Calculated properties

Crystal	Symmetry	experimental value	Method	Result
RbTiCl₃	P6̄m2	-	GGA-PBE	magnetic moment per atom 0.00 Bohr magnetons per atom
K4HgAs2	R-3m	volume = 37.93 Å³/atom (diffraction)	GGA-PBE	cell volume per atom 39.3 Å3/atom